According to PET-OMAD-S+D3(BJ) (machine-learned potential), Na2LuAgI6 [Fm-3m] has a volume per atom of 38.0 Å3/atom.

According to PBEsol, YGa2AlN4 [Pm] has a volume per atom of 12.6 Å3/atom.

According to revPBE, A-type yttrium oxide [P-3m1, No. 164] (ε_biax = +0.5% in the (0001) plane) has a volume per atom of 14.1 Å3/atom. When unstrained Y2O3 (Ia-3) is measured, the volume is 14.87 Å³/atom (diffraction).

According to LDA, ordered Cd0.25Zn0.75Se0.25S0.25Te0.5 [Cm, No. 8] has a volume per atom of 25.3 Å3/atom.

According to MACE-MPA-0 (machine-learned potential), HfNb3O8 [Immm, No. 71] has a volume per atom of 12.4 Å3/atom.

At the MACE-MPA-0 (machine-learned potential) level, Sr3Ir2O7 [C2/m, No. 12] (remark: doubtful) shows a volume per atom of 13.7 Å3/atom.

At the SevenNet-l3i5 (machine-learned potential) level, ordered KTa0.5Nb0.5O3 [Amm2, No. 38] shows a volume per atom of 13.4 Å3/atom.

At the MACE-MPA-0 (machine-learned potential) level, CoFeNi2 [P4mm, No. 99] (-1% axial strain in the [001] direction) shows a volume per atom of 11.2 Å3/atom.